When cadmium zinc sulfide (Cd2ZnS3) (Imm2, No. 44) is calculated with r2SCAN+rVV10, the minimum energy separation to the next conduction band for states near the CBM is 2.56 eV, the effective electron mass mn* in the direction of lowest mass is 0.17 mₑ, the largest principal value of the conduction-band effective mass tensor is 0.18 mₑ, the abs(Ec↑ − Ec↓) is 0.00 eV, the splitting between the lowest and next conduction bands at the conduction band minimum is 2.70 eV and the minimum splitting between the top two valence bands near the VBM is 0.00 eV.
We ran r²SCAN on CsScS2 (P63/mmc) and found that its E_f is -1.97 eV atom⁻¹.
We ran r²SCAN on CeMo2Si2C (P4/mmm, No. 123) and found that its E_f is -0.54 eV atom⁻¹.
We ran r²SCAN on Rb2AgAsS4 (P-1, No. 2) and found that its E_f is -0.77 eV atom⁻¹.
When the (100) surface of InGa15Mo8O48 (Fmm2) is calculated with r²SCAN, the surface formation energy is 0.74 J/m2.
We ran r²SCAN on orthorhombic iridium monosilicide and found that its E_f is -0.73 eV atom⁻¹. Experiment gives it a formation enthalpy of -127.6 kJ/mol (powder, high-temperature mixing calorimetry).
We ran G0W0 with spin-orbit coupling on NbO(AsO4) (P4/n, No. 85) and found that its computed energy band gap is 5.48 eV.
When MgHf2O5 (Cmcm) is calculated with r²SCAN, the E_f is -3.55 eV atom⁻¹.